First-principles data

With GGA-PBE, we obtain for rhombohedral FePd4 [R-3m, no. 166] a DOS near E_F (about ±0.2 eV) of 1.182 states/eV per atom, a spin polarization ratio near the Fermi energy of -25.45 % and a maximum spin magnetic moment on a single atom of 3.081 μB. Calculations on cubic TiCo [Pm-3m, no. 221] with SCAN (remark: doubtful) yield a DOS near E_F (about ±0.2 eV) of 1.386 states/eV per atom and a Fermi velocity averaged over the Fermi surface of 3.087 10⁵ m/s. Calculations on γ-CuTi-type TiAg (P = 1.5 GPa) with LDA (remark: doubtful) yield a DOS near E_F (about ±0.2 eV) of 0.514 states/eV per atom and a Fermi velocity averaged over the Fermi surface of 3.487 10⁵ m/s. Calculations on NiAgIn4 [I422] (+1% biaxial strain in the (001) plane, other dimensions held) with r²SCAN yield a DOS near E_F (about ±0.2 eV) of 0.453 states/eV per atom, a strain energy of 2.296 meV per atom and a mean in-plane normal stress in the tension-positive convention of 1.722 GPa. With WC, we obtain for MnFeAs [P-62m] (+2% biaxial strain in the (0001) plane) a DOS near E_F (about ±0.2 eV) of 0.599 states/eV per atom, a spin polarization ratio near the Fermi energy of -59.91 % and a maximum spin magnetic moment on a single atom of 2.844 μB. In experiments on unstrained MnFeAs (tetragonal, P4/nmm), the ordered moment is 3.6 μB (for Mn, 290 K). Calculations on tetragonal SrZn2Ge2 [I4/mmm, no. 139] (ε = +2% along [100], all other strain components zero) with r²SCAN yield a DOS near E_F (about ±0.2 eV) of 0.178 states/eV per atom, a strain energy of 2.645 meV per atom and a uniaxial stress (tension positive) of 2.072 GPa. With RPBE, we obtain for Mg2PbSbBr3 [P4/mmm] (at 2 GPa) a DOS near E_F (about ±0.2 eV) of 0.126 states/eV per atom. With LDA+U, we obtain for tetragonal copper indium oxide [P4mm, no. 99] a DOS near E_F (about ±0.2 eV) of 0.256 states/eV per atom and a Fermi velocity averaged over the Fermi surface of 6.086 10⁵ m/s. With r²SCAN, we obtain for cubic palladium monosilicide [F-43m, no. 216] (P = 12 GPa) a DOS near E_F (about ±0.2 eV) of 0.388 states/eV per atom and a Fermi velocity averaged over the Fermi surface of 10.79 10⁵ m/s. Calculations on rhombohedral Ti3V2C2N3 [R3m, no. 160] (sheared by +5.4% between the [0001] and [1-100] axes) with LDA yield a DOS near E_F (about ±0.2 eV) of 0.435 states/eV per atom, a strain energy of 20.24 meV per atom and a stress in shear of 13.51 GPa. With LDA, we obtain for cubic trinickel silicide [Pm-3m, no. 221] (remark: doubtful) a DOS near E_F (about ±0.2 eV) of 0.460 states/eV per atom. With GGA-PBEsol, we obtain for a 2D sheet of niobium disulfide (biaxial strain ε_∥ = +1.5%) a DOS near E_F (about ±0.2 eV) of 0.616 states/eV per atom, a strain energy of 4.624 meV per atom and an average in-plane stress (tensile positive) of 1.678 N/m. With rev-vdW-DF2, we obtain for trigonal ordered GeS1.5Se0.5 [P3m1, no. 156] a DOS near E_F (about ±0.2 eV) of 0.168 states/eV per atom. Calculations on monoclinic HfZrCN [P2/m, no. 10] (initial structure: P2/m, variant 1) with GGA-PBE yield a DOS near E_F (about ±0.2 eV) of 0.252 states/eV per atom. Calculations on LaAgBiSb [P4/nmm] with PW91 yield a DOS near E_F (about ±0.2 eV) of 0.279 states/eV per atom. With GGA-PBE, we obtain for orthorhombic Nb2W3 [Fmmm, no. 69] a DOS near E_F (about ±0.2 eV) of 0.501 states/eV per atom. With GGA-PBEsol, we obtain for SrMnO3 [Pm-3m] (remark: not the ground state; doubtful) a DOS near E_F (about ±0.2 eV) of 0.280 states/eV per atom and a spin polarization ratio near the Fermi energy of 97.22 %. With GGA-PBEsol, we obtain for monoclinic MnMoS3 [P21/m, no. 11] (remark: not the ground state) a DOS near E_F (about ±0.2 eV) of 0.393 states/eV per atom, a spin polarization ratio near the Fermi energy of 21.63 % and a maximum spin magnetic moment on a single atom of 1.786 μB. With revPBE, we obtain for rock-salt titanium nitride [Fm-3m, no. 225] (biaxially strained by -1.5% in the (001) plane) a DOS near E_F (about ±0.2 eV) of 0.421 states/eV per atom, a Fermi velocity averaged over the Fermi surface of 7.055 10⁵ m/s, a strain energy of 9.048 meV per atom and a mean in-plane normal stress in the tension-positive convention of -10.42 GPa. With GGA-PBE, we obtain for Zr2Si3C3Sn2 [P3m1] (at 4 GPa) a DOS near E_F (about ±0.2 eV) of 0.510 states/eV per atom. Calculations on rhombohedral CuFe [R-3m, no. 166] with revPBE yield a DOS near E_F (about ±0.2 eV) of 0.862 states/eV per atom, a Fermi velocity averaged over the Fermi surface of 3.787 10⁵ m/s, a spin polarization ratio near the Fermi energy of -39.55 % and a maximum spin magnetic moment on a single atom of 2.306 μB. Experiment gives Fe0.5Cu0.5 (alloy, Fm-3m) an ordered moment of 2.35 μB (for Fe, low-temperature saturation magnetization). Calculations on TaTiPd2Si4 [Pm] (at 10 GPa) with LDA yield a DOS near E_F (about ±0.2 eV) of 0.413 states/eV per atom. Calculations on trigonal ZrTaWN3 [P3m1, no. 156] (P = 20 GPa) with r²SCAN yield a DOS near E_F (about ±0.2 eV) of 0.396 states/eV per atom. Calculations on trigonal NbMoN2 [P-3m1, no. 164] with GGA-PBEsol yield a DOS near E_F (about ±0.2 eV) of 0.381 states/eV per atom and a Fermi velocity averaged over the Fermi surface of 6.215 10⁵ m/s.